## La-Pt-Au-Ga compound LaPtAuGa2 [P4/nmm], (110) surface plane, 8.7-Å-thick slab
WC results
remark: doubtful
density of states within about 0.2 eV of the Fermi level: 0.640 states/eV per atom

## MgCd2Se3 [P-3m1], (10-10) surface, 3.4 Å film
HSE06 results
ionization potential: 5.8 eV

## AlPO4 [Cmcm], point defect V_Al (q = 0), 48-atom supercell, elemental reference states
r²SCAN+D4 results
defect formation energy: 12.9 eV

## La-Au-Zn compound La2Au3Zn6 [P31m], point defect V_Zn (q = 0) (8-fold site), 33 atoms per supercell
HSE06 results
density of states within about 0.4 eV of the Fermi level: 0.510 states/eV per atom

## ZrBi [P213], neutral Bi vacancy, 32-atom cell
HSE06 results
density of states within about 0.4 eV of the Fermi level: 0.472 states/eV per atom

## scandium tin oxide Sc7SnO12 [P1], mid pair
LDA results
remark: doubtful: it includes the strain energy of another functional's geometry
interaction energy of the pair (negative for attraction): -0.947 eV

## Mg2ZrRh [P4mm]
r2SCAN results
energy of formation: -0.4 eV per atom

## barium rhodium germanide BaRh2Ge2 [I4/mmm], point defect As_Ge, doped with 10% arsenic
PBEsol results
density of states within about 0.4 eV of the Fermi level: 0.387 states/eV per atom

## cobalt zirconium titanium germanide Co2ZrTi2Ge4 [C2/m]
HSE06 results
remark: doubtful: it includes the strain energy of another functional's geometry
energy of formation: -0.5 eV per atom

## ZnIn6P5As2 [C2], two widely spaced dopants
r2SCAN results
lattice constant a: 5.902 Å
lattice constant b: 41.33 Å
lattice constant c: 5.868 Å
shortest distance between the two Zn atoms: 6.979 Å

## calcium indium aluminum fluoride CaInAlF6 [P312], point defect Cu_i (q = 0), 27 atoms per supercell
AM05 results
net spin moment of the cell: 1 μB
largest spin moment on one atom: 0.327 μB

## Mn-Zn-Ga compound Mn3Zn2Ga2 [C2/m], (100) surface plane, 13.4-Å-thick slab
LDA results
net moment: 1.2 μB per atom

## Sc-Cu-Al compound Sc3CuAl2 [P4/mmm]
HSE12s results
calculated band gap: 0.0 eV

## Hf-W-Cr compound HfWCr4 [F-43m], point defect Cu_Cr, site fraction 1/16
r2SCAN results
substitution energy: 0.4 eV

## K3ScH2F4 [C2/m]
r²SCAN+rVV10 results
volume: 17 Å³ per atom

## palladium germanide Pd2Ge [P31m], point defect Bi_Pd (11-fold site), site fraction 1/18
HSE06 results
density of states within about 0.4 eV of the Fermi level: 0.186 states/eV per atom

## rubidium magnesium manganese fluoride Rb2MgMnF6 [P4/mmm], point defect Mn_i (q = 0), 30-atom supercell, elemental reference states
r2SCAN results
remark: not the ground state
defect formation energy: 6.5 eV

## Lu2MoO6 [I-42m], Y substituting for Lu, 1 in 8
r2SCAN results
calculated widest gap near the Fermi level: 3.661 eV
calculated gap between filled and empty levels: 3.661 eV

## GaAl3N4 [P21]
RS-DDH+SOC results
calculated widest gap near the Fermi level: 5.489 eV
calculated gap between filled and empty levels: 5.489 eV
experiment: Al0.75Ga0.25N (alloy, wurtzite, P63mc): band gap 5.25 eV (film, 300 K, deep-UV photoluminescence)

## Mg-La-Sc compound Mg5La2Sc [I4/mmm]
PBEsol results
energy of formation: 0.0 eV per atom

## SrRh6Ge3Si [P-6m2], point defect Si_i (q = 0), 33-atom supercell, elemental reference states
HSE06 results
remark: doubtful: it includes the strain energy of another functional's geometry
defect formation energy: 1.9 eV

## Ti10PdSb5 [C2], neutral C interstitial, 32-atom cell
HSE06 results
density of states within about 0.4 eV of the Fermi level: 0.546 states/eV per atom

## Cd2Zn2S3Se [R3m]
HISS results
calculated smallest direct gap: 2.616 eV
hole mass (harmonic mean over directions): 0.409 m_e

## WMoSTe3 [P21/m]
rev-vdW-DF2 results
calculated band gap: 0.6 eV